DFT (PBEsol) predicts that tetragonal Y2InCu (P4/mmm, tetragonal) has a volume of 23 Å³ per atom.
PET-MAD-S 1.6 (machine-learned potential) predicts that fcc In has a volume of 26 Å³ per atom. Experiment gives In (I4/mmm) a volume of 25.49 Å³/atom (diffraction).
SevenNet-l3i5 (machine-learned potential) gives trigonal GeSiO4 (P321, trigonal) a volume of 17 Å³ per atom.
DFT-LDA predicts that monoclinic In2AlGaP2As2 (Pm, monoclinic) has a volume of 23 Å³ per atom.
r2SCAN meta-GGA gives rhombohedral MgGeN2 (R3m, rhombohedral) a volume of 12 Å³ per atom.
MACE-MPA-0 (machine-learned potential) predicts that orthorhombic Sn2SiGeO8 (Pmmm, orthorhombic) has a volume of 11 Å³ per atom.
r2SCAN+D3(BJ) gives triclinic GaB5N5As (P1, triclinic) a volume of 12 Å³ per atom.
CHGNet 0.3.0 (machine-learned potential) predicts that tetragonal YAgSb2 (P4/nmm, tetragonal) has a volume of 25 Å³ per atom.